{"compound": "trigonal SrRuTeO₆", "space_group": "P312, trigonal", "system": "-2.4% uniaxial strain parallel to [0001]", "method": "hybrid DFT (HSE06)", "remark": "without LO-TO splitting", "highest optical phonon frequency at Γ [cm-1]": 701}
{"compound": "tetragonal CrMn₂Ni", "space_group": "P4/mmm, tetragonal", "system": "uniaxial strain ∥ [100]: +1.5%, transverse dimensions constant", "method": "PET-OMat-S (machine-learned potential)", "remark": "without LO-TO splitting", "highest optical phonon frequency at Γ [cm-1]": 262}
{"compound": "WIr7", "space_group": "Fm-3m", "method": "SevenNet-0 (machine-learned potential)", "remark": "without LO-TO splitting", "highest optical phonon frequency at Γ [cm-1]": 115}
{"compound": "BaTiN2", "space_group": "I-42d", "system": "at 10 GPa", "method": "DFT (PBEsol)", "remark": "without LO-TO splitting", "highest optical phonon frequency at Γ [cm-1]": 885}
{"compound": "trigonal Mg₂Pb₂SSe₃", "space_group": "P3m1, trigonal", "method": "HISS", "remark": "without LO-TO splitting", "highest optical phonon frequency at Γ [cm-1]": 324}
{"compound": "triclinic LuIn₂AuO₆", "space_group": "P1̄, triclinic", "method": "MACE-MPA-0 (machine-learned potential)", "remark": "without LO-TO splitting", "highest optical phonon frequency at Γ [cm-1]": 601}
{"compound": "hexagonal V₄N₂PAs", "space_group": "P6̄m2, hexagonal", "method": "DFT (PBEsol)", "remark": "without LO-TO splitting", "highest optical phonon frequency at Γ [cm-1]": 592}
{"compound": "trigonal CaMg₂Bi₂", "space_group": "P3̄m1, trigonal", "system": "(0001) in-plane biaxial strain of -0.75%", "method": "DFT (r2SCAN)", "remark": "without LO-TO splitting", "highest optical phonon frequency at Γ [cm-1]": 242}
{"compound": "C15 TaV₂", "system": "(111) in-plane biaxial strain of -0.8%", "method": "DFT (PBEsol)", "remark": "without LO-TO splitting", "highest optical phonon frequency at Γ [cm-1]": 376}
{"compound": "Zn2Si", "space_group": "Fm-3m", "method": "HISS", "remark": "without LO-TO splitting", "highest optical phonon frequency at Γ [cm-1]": 237}
{"compound": "Ta5NbC2N4", "space_group": "Amm2", "method": "DFT (PBEsol)", "remark": "without LO-TO splitting", "highest optical phonon frequency at Γ [cm-1]": 799}
{"compound": "SnCdS2", "space_group": "P-3m1", "method": "PET-MAD-S 1.6 (machine-learned potential)", "remark": "without LO-TO splitting", "highest optical phonon frequency at Γ [cm-1]": 239}
{"compound": "InAl3PSb3", "space_group": "R3m", "method": "hybrid DFT (HSE06)", "remark": "without LO-TO splitting", "highest optical phonon frequency at Γ [cm-1]": 363}
{"compound": "hexagonal CoCN₂ (cobalt carbodiimide)", "space_group": "P6₃/mmc, hexagonal", "system": "(0001) in-plane biaxial strain of -3%", "method": "PET-OMAD-S (machine-learned potential)", "remark": "without LO-TO splitting", "highest optical phonon frequency at Γ [cm-1]": 1896}
{"compound": "monoclinic HSbS₂", "space_group": "C2/m, monoclinic", "system": "+2.4% (010) biaxial strain, out-of-plane dimension fixed", "method": "r2SCAN+D3(BJ)", "remark": "without LO-TO splitting", "highest optical phonon frequency at Γ [cm-1]": 2610}
{"compound": "tetragonal K₃Mg₂F₇", "space_group": "I4/mmm, tetragonal", "method": "DFT (PBEsol)", "remark": "without LO-TO splitting", "highest optical phonon frequency at Γ [cm-1]": 478}
{"compound": "orthorhombic AgCu₂Sn", "space_group": "Amm2, orthorhombic", "method": "PET-OMat-S (machine-learned potential)", "remark": "without LO-TO splitting", "highest optical phonon frequency at Γ [cm-1]": 190}
{"compound": "orthorhombic Na₂CdCl₄", "space_group": "Cmmm, orthorhombic", "system": "lattice fixed to that of Na₂MgCl₄", "method": "DFT (PBEsol)", "remark": "without LO-TO splitting", "highest optical phonon frequency at Γ [cm-1]": 222}
{"compound": "rhombohedral Hg₃MgSe₂Te₂", "space_group": "R3m, rhombohedral", "method": "PET-MAD-S 1.6 (machine-learned potential)", "remark": "without LO-TO splitting", "highest optical phonon frequency at Γ [cm-1]": 265}
{"compound": "Hg7S5Se2", "space_group": "R3m", "method": "DFT (PBEsol)", "remark": "without LO-TO splitting", "highest optical phonon frequency at Γ [cm-1]": 279}
{"compound": "hexagonal ZnTe (zinc telluride)", "space_group": "P6₄22, hexagonal", "system": "(112̄0) in-plane biaxial strain of +2.4%", "method": "bond-order (force field)", "remark": "doubtful: it relaxed to a cell whose proportions differ from the given one's by over 8%; without LO-TO splitting", "highest optical phonon frequency at Γ [cm-1]": 243, "experiment": "unstrained ZnTe (zinc blende, F-43m): highest zone-centre phonon 177 cm⁻¹ (single crystal, 300 K, off-resonance Raman)"}
{"compound": "tetragonal Hf₃CN₂", "space_group": "I4/mmm, tetragonal", "method": "DFT (PBEsol)", "remark": "without LO-TO splitting", "highest optical phonon frequency at Γ [cm-1]": 587}
{"compound": "trigonal ordered GaTe₀.₂₅S₀.₇₅", "space_group": "P3m1, trigonal", "method": "optB88-vdW", "remark": "without LO-TO splitting", "highest optical phonon frequency at Γ [cm-1]": 329}
{"compound": "YNiHgSn2", "space_group": "I-4m2", "method": "hybrid DFT (HSE06)", "remark": "without LO-TO splitting", "highest optical phonon frequency at Γ [cm-1]": 214}